Simulation summary

At the r2SCAN level, rhombohedral ZnGa2TiO6 in R3 shows a volume per atom of 9.9 Å3/atom.
According to DD-RSH-CAM, tetragonal K2O in P42/mnm has a calculated E_gap of 3.67 eV.
According to r2SCAN, monoclinic Ti2TcO6 in P21/c has a volume per atom of 10.5 Å3/atom.
According to r2SCAN, monoclinic CaMgCoSnS4 in P21/m has a largest atom-resolved magnetic moment of 2.34 μB, a μ_0M_s of 0.00 T and an energetic preference for ferromagnetism over the lowest-lying alternative ordering of -26 meV per magnetic atom.
At the r2SCAN level, the (001) surface of BaMn2SbP in I4mm shows a surface formation energy of 0.61 J/m².
According to r2SCAN+U+rVV10, monoclinic RuIrO5 in P21/c has a magnetic moment per atom of 0.00 μ_B/atom.
At the HSE06 level, orthorhombic Sr2Tc3O8 in Cmmm shows a largest atom-resolved magnetic moment of 1.55 μB and a μ_0M_s of 0.00 T.
At the r2SCAN+rVV10 level, tetragonal Ge3SiTe5 in I4/mcm shows a ΔE_f of 0.16 eV atom⁻¹.
According to r2SCAN, cubic Nb6VGe in Pm-3 has an incompressibility of 178 GPa.
According to r2SCAN, orthorhombic NiCu3 in Cmmm (remark: the magnetic order is undecided) has a largest atom-resolved magnetic moment of 0.40 μB, a μ_0M_s of 0.09 T, a Fermi-level spin polarization magnitude of 21 % and an energetic preference for ferromagnetism over the lowest-lying alternative ordering of 0.0 meV per magnetic atom.
According to r2SCAN+U, monoclinic CrMoO4 in C2/m has a largest atom-resolved magnetic moment of 2.36 μB, a μ_0M_s of 0.00 T and an energetic preference for ferromagnetism over the lowest-lying alternative ordering of -26.3 meV per magnetic atom.
At the r2SCAN+rVV10 level, orthorhombic Mn2GeSe4 in Pnma shows a calculated E_g (direct) of 0.57 eV.
At the r2SCAN+rVV10 level, Au4Cd3Si in I4/mmm shows a mass per unit volume of 12.33 g/cm3, a cohesive energy per atom of 2.99 eV atom⁻¹ and a total DOS at the Fermi energy of 0.283 per eV per atom.
At the r2SCAN level, orthorhombic BiAlO3 in Pcca shows a volume per atom of 13.3 Å3/atom.
According to r2SCAN+rVV10, Cu3As in P63/mmc (no spin) has a volume per atom of 13.5 Å3/atom. As measured, Cu3As (P-3c1) has a volume of 13.48 Å³/atom (diffraction).
At the r2SCAN level, triclinic ZrMo2O5 in P1 (remark: the magnetic order is undecided) shows a largest atom-resolved magnetic moment of 0.97 μB, a μ_0M_s of 0.03 T, a Fermi-level spin polarization magnitude of 21 % and an energetic preference for ferromagnetism over the lowest-lying alternative ordering of 0.0 meV per magnetic atom.